Compound; Space group; Theory; Cell volume per atom [Å3/atom]; experiment
VWSi4; C2/m; r²SCAN; 13.0; -
γ-MgH2; Pbcn; GGA-PBE; 10.1; MgH2 (P42/mnm): volume = 10.27 Å³/atom (diffraction)